Calculated properties

formula	space group	system	functional	V/N [Å³/atom]	expt.
InxGa1−xSe (x = 0.104)	P-6m2	randomly mixed alloy	r²SCAN+rVV10	25.1	-
monoclinic C3H5AgOS2	P2_1/c	-	r²SCAN+rVV10	11.7	volume 12.36 Å³/atom (100 K, diffraction)